Calculated properties

According to r2SCAN, the (010) surface of yttrium cobalt telluride Y<sub>3</sub>CoTe (No. 11) (3.9 Å thick film) has a work function of 2.70 eV.

According to MACE-MPA-0 (machine-learned potential), In3AlP2Sb2 (Cmm2) has a formation energy from the elements of -0.19 eV atom⁻¹.

At the LAK level, the magnesium hafnium platinum arsenide MgHfPt<sub>2</sub>As<sub>2</sub> (No. 122) shows an electronic DOS in a window of about ±0.4 eV centered on the Fermi energy of 0.062 states/eV per atom.

According to PBEsol, the (100) surface of WPt<sub>3</sub> intermetallic (No. 59) (9.1 Å thick film) has an electronic DOS in a window of about ±0.2 eV centered on the Fermi energy of 0.781 states/eV per atom.

As measured, SiN2 (Pa-3) has a = 4.437 Å. At the PBEsol level, SiN<sub>2</sub> (No. 205) shows a lattice parameter a of 4.441 Å.

According to HSE06, the (11-20) surface of Rb3OI (P63/mmc) (15.4 Å film) has an E<sub>surf</sub> of 0.11 J/m^2.

At the GFN1-xTB (tight binding) level, TaW<sub>3</sub>S<sub>4</sub>Se<sub>4</sub> (No. 6) shows an electronic DOS in a window of about ±0.4 eV centered on the Fermi energy of 0.347 states/eV per atom.

At the r2SCAN level, Cd<sub>4</sub>MgSeTe<sub>4</sub> (No. 1) shows a volume of 33.5 Å3/atom.

At the r2SCAN level, the zirconium manganese germanide ZrMnGe (No. 139) shows a formation energy from the elements of -0.67 eV atom⁻¹.

According to optPBE-vdW, the (110) surface of ZrNbMn2 (P4/mmm) (8.7 Å film) has a calculated band gap of 0.00 eV.

According to SCAN, the (100) surface of AlB<sub>2</sub>P<sub>2</sub>As (No. 119) (5.2 Å thick film) (remark: doubtful: the cell's symmetry or starting geometry may have kept it from a lower structure) has a calculated band gap of 0.00 eV.

According to PBEsol, the (111) surface of L12 Fe<sub>3</sub>Ge (8.3 Å thick film) has a mean nearest-neighbour distance of 2.497 Å, a height difference between the highest and lowest nuclei in the film of 6.651 Å and a shortest nearest-neighbor distance of 2.482 Å.